Formula, Symmetry, Case, Method, Remark, Result, observed
orthorhombic KO, Cmce, uniaxial strain ∥ [100]: +1.5%, HSE06, -, calculated direct band gap 4.092 eV; reciprocal of the direction-averaged inverse hole effective mass 4.035 m_0; elastic strain energy 0.641 meV atom⁻¹; longitudinal stress in uniaxial tension (+) or compression (−) 0.834 GPa, -
monoclinic C10H6O6, C2/c, external pressure of 3 GPa, r2SCAN+D3(BJ), -, calculated direct band gap 2.317 eV, -
rhombohedral Ag6AsPO8, R3, "under biaxial strain of -4.5% in the (10-10) plane, other dimensions fixed", HSE06, -, calculated direct band gap 1.661 eV, -
cubic Li3NbO4, I-43m, -, evGW@r2SCAN, -, calculated direct band gap 7.060 eV; 50th-percentile optical transition energy 11.89 eV, -
rhombohedral AgBC4PN3, R3m, uniaxial strain ∥ [11-20]: -2.4%, PBE0-1/3, -, calculated direct band gap 6.567 eV, -
monoclinic Ge6STe5, C2/m, -, HSE06, -, calculated direct band gap 0.405 eV, -
α-PbO2-type MgH2, -, uniaxial strain ∥ [010]: +0.8%, HSE06, -, calculated direct band gap 4.948 eV; reciprocal of the direction-averaged inverse hole effective mass 1.101 m_0; elastic strain energy 0.121 meV atom⁻¹; longitudinal stress in uniaxial tension (+) or compression (−) 0.614 GPa, -
InB4PSb4, I-4, -, HSE06, -, calculated direct band gap 1.731 eV, -
trigonal C6H16ClN, P31c, external pressure of 0.5 GPa, LDA, -, calculated direct band gap 5.850 eV, -
monoclinic In3Al3As4P2, Cm, external pressure of 1 GPa, PBEsol, -, calculated direct band gap 0.940 eV, -
trigonal AgGaS2, P3m1, uniaxial strain ∥ [11-20]: +1.5%, HISS, -, calculated direct band gap 2.299 eV; reciprocal of the direction-averaged inverse hole effective mass 0.534 m_0, "unstrained AgGaS2 (I-42d): band gap 2.7 eV (300 K, thermal gap)"
MgCd3SeTe3, P3m1, -1.2% biaxial strain in the (0001) plane, r2SCAN, -, calculated direct band gap 1.008 eV, -
trigonal BaCuAlF6, P312, external pressure of 1.5 GPa, DSH, -, calculated direct band gap 7.515 eV, -
tetragonal PbMoO4, I41/amd, -, DD-PBE0, -, calculated direct band gap 4.728 eV, -
trigonal LaAg3Sb2, P-3m1, +2.25% shear deformation between [1-100] and [11-20], HSE06, doubtful: the gap is so narrow that the bands may be crossed or inverted, calculated direct band gap 0.746 eV, -
wurtzite ZnS, P63mc, initially wurtzite, HSE06, -, calculated direct band gap 3.453 eV, "band gap 3.91 eV (2H, 2 K, gap at Gamma)"
M'-LuTaO4, -, (100)-plane biaxial strain: +2%, HSE06, -, calculated direct band gap 6.047 eV, -
orthorhombic Al5P2Bi3, Imm2, -, HSE06, -, calculated direct band gap 0.523 eV, -
trigonal NaCuBrI, P3m1, -, WC, -, calculated direct band gap 1.667 eV, -
rhombohedral Ba3SiS4O, R3m, external pressure of 1.5 GPa, DD-PBE0, -, calculated direct band gap 4.482 eV, -
trigonal ScAl5B2N8, P3m1, -, HSE06, -, calculated direct band gap 3.450 eV; reciprocal of the direction-averaged inverse hole effective mass 1.144 m_0, -
monoclinic K4AuCuAsP, Cm, external pressure of 3 GPa, WC, -, calculated direct band gap 1.003 eV, -
AcLaTl2Te3Se, C2/m, +0.5% biaxial strain in the (001) plane, PBE0, -, calculated direct band gap 2.707 eV, -
triclinic C9H8BrNS, P-1, external pressure of 0.5 GPa, r2SCANh, "doubtful: the cells may differ in a second way, such as a distortion that only some of them made, so their differences needn't come from the stated change", calculated direct band gap 2.874 eV, -
orthorhombic C2Cl4N3P, Cmcm, (010)-plane biaxial strain: -0.75%, HISS, -, calculated direct band gap 5.485 eV, -
Cu2CdSiSe2Te2, Fmm2, "-2.25% biaxial strain in the (100) plane, other dimensions held", TM, -, calculated direct band gap 0.498 eV, -
Al8N2P4SbAs, Fmm2, -, MN12-SX, -, calculated direct band gap 1.199 eV, -
tetragonal Ga2CS, P-4m2, lattice parameters set to Al2CS values, HISS, -, calculated direct band gap 3.241 eV; reciprocal of the direction-averaged inverse hole effective mass 0.347 m_0, -
monoclinic ScAgV2O7, C2, uniaxial strain ∥ [100]: -2.4%, HSE06, -, calculated direct band gap 3.599 eV; elastic strain energy 2.623 meV atom⁻¹; longitudinal stress in uniaxial tension (+) or compression (−) -2.369 GPa, -
trigonal GeSi2, P-3m1, (0001)-plane biaxial strain: -1.2%, PBEsol, doubtful: the gap is so narrow that the bands may be crossed or inverted, calculated direct band gap 0.601 eV, -
CdI2-type HfSe2, -, -, MS2, -, calculated direct band gap 1.624 eV, "smallest direct gap 2.02 eV (1T, reflectivity)"
monoclinic C7H8Se, P21, -, HSE06+D3(BJ), -, calculated direct band gap 4.204 eV; reciprocal of the direction-averaged inverse hole effective mass 3.165 m_0, -